DFT results

When S3SeTe2W3 (Cm) is calculated with HSE06, the computed min. direct gap is 1.44 eV.
When La2MoO4F (I4/m) (no spin) is calculated with PBE, the computed min. direct gap is 1.12 eV.
When CMg4N4 (R-3m) is calculated with HSE06, the computed min. direct gap is 4.10 eV.
When AgHgRbTe2 (Cccm) is calculated with HSEsol, the computed min. direct gap is 1.33 eV, the density ρ is 6.75 g/cm^3 and the decomposition energy ΔE_d (compound minus competing phases) is 15 meV per atom.
When chalcopyrite AgGaTe2 is calculated with HSE06, the computed min. direct gap is 1.18 eV. Experiment gives AgGaTe2 (I-42d) a band gap of 1.36 eV.
When Cd2MgO6W (R3) is calculated with HSEsol, the computed min. direct gap is 3.82 eV, the density ρ is 7.37 g/cm^3 and the decomposition energy ΔE_d (compound minus competing phases) is 43 meV per atom.
We ran HSE06 on Cl8ThZr (I-4) and found that its computed min. direct gap is 4.09 eV.
When BaFe2O4 (P6322) is calculated with r2SCAN+U, the computed min. direct gap is 3.72 eV.
We ran r2SCANh on B12Cu4S7 (I41) and found that its computed min. direct gap is 2.06 eV and its density ρ is 3.40 g/cm^3.
We ran HSE06 on I4PtTl2 (P21/c) and found that its computed min. direct gap is 2.08 eV.
When Cu9O8 (Pmmm) is calculated with r2SCAN, the computed min. direct gap is 0.47 eV.
We ran PBE+U on Co2Fe2Li3O8 (C2/m) and found that its computed min. direct gap is 1.35 eV.
We ran HSE06 on 2H-CdI2 and found that its computed min. direct gap is 3.65 eV. As measured, CdI2 (P63mc) has a smallest direct gap of 3.8 eV (at an unstated temperature, by optical reflectivity, on a single crystal).
When AuCs2Sn2 (I-4) is calculated with PBE, the computed min. direct gap is 0.95 eV.
We ran HSEsol on Au3RbSe2 (P-3m1) and found that its computed min. direct gap is 2.56 eV, its density ρ is 7.90 g/cm^3 and its decomposition energy ΔE_d (compound minus competing phases) is -30 meV per atom.
We ran HSE06 on CuScTi2S6 (R-3) and found that its computed min. direct gap is 1.18 eV.
When AsC6F9Sb2 (Pm) is calculated with r2SCAN+rVV10, the computed min. direct gap is 0.06 eV.
When cubic CsPbF3 (Pm-3m) is calculated with HSE06, the computed min. direct gap is 3.81 eV.
When Ba2BiGdO6 (Fm-3m) is calculated with HSE06, the computed min. direct gap is 3.87 eV.
When NaS4YZr (Imma) is calculated with HSE06, the computed min. direct gap is 2.14 eV.
We ran HSE06 on Ce3O12Y4 (P1) and found that its computed min. direct gap is 3.89 eV.
We ran HSE06 on AgAuP3 (C2/m) and found that its computed min. direct gap is 1.09 eV.
We ran HSE06 on Cd3Se2Te2Zn (C2) and found that its computed min. direct gap is 1.57 eV.
We ran r2SCAN+U on FeKMoO5 (Ima2) and found that its computed min. direct gap is 3.26 eV.
We ran HSE06 on Al11Cs16Lu5O32 (P1) and found that its computed min. direct gap is 4.77 eV, its density ρ is 4.77 g/cm^3 and its decomposition energy ΔE_d (compound minus competing phases) is 48 meV per atom.
We ran HSE06 on BH4Li (Ama2) and found that its computed min. direct gap is 7.54 eV.
When Li3NbO4 (I-42m) is calculated with HSE06, the computed min. direct gap is 6.98 eV.
We ran r2SCAN+U on F6HgV (P-1) and found that its computed min. direct gap is 1.43 eV.
When F3NiRb (P63/mmc) is calculated with r2SCAN+U, the computed min. direct gap is 5.16 eV.
When AuI2Tl (R-3m) is calculated with HSE06, the computed min. direct gap is 4.06 eV, the density ρ is 4.86 g/cm^3 and the decomposition energy ΔE_d (compound minus competing phases) is 30 meV per atom.
We ran HSE06 on Ba2O5W (Pnma) and found that its computed min. direct gap is 4.32 eV and its computed energy gap including spin-orbit interaction is 4.25 eV. As measured, Ba2O5W (Pnma) has a band gap of 3.9 eV (powder, UV-vis diffuse reflectance).
When Li3O4P (P63mc) is calculated with r2SCAN, the computed min. direct gap is 6.38 eV. As measured, Li3O4P (γ, Pnma) has a band gap of 8.0 eV (single crystal).